Calculated properties

Experimentally, FLuS (P4/nmm) has a = 3.694, c = 6.808 Å (293 K, powder X-ray diffraction). Experimentally, FLuS (hexagonal β, P63/mmc) has a density of 6.73 g/cm³ (X-ray density). FLuS [P4/nmm, no. 129] was studied in HSE06, where its mass density equals 8.095 g cm⁻³, its mean NN distance equals 2.527 Å, its lattice constant a equals 3.699 Å, its c lattice constant equals 6.777 Å and its average distance from the Lu site to its 4 nearest neighbors equals 2.413 Å.
Within r2SCAN, CaNb$_{2}$S$_{6}$ [C2/m, no. 12] is found to have a mass density of 3.147 g cm⁻³, a mean NN distance of 2.363 Å, a lattice constant a of 11.95 Å, a b of 4.620 Å, a c lattice constant of 8.838 Å and a conventional unit cell angle β of 115.2 degrees.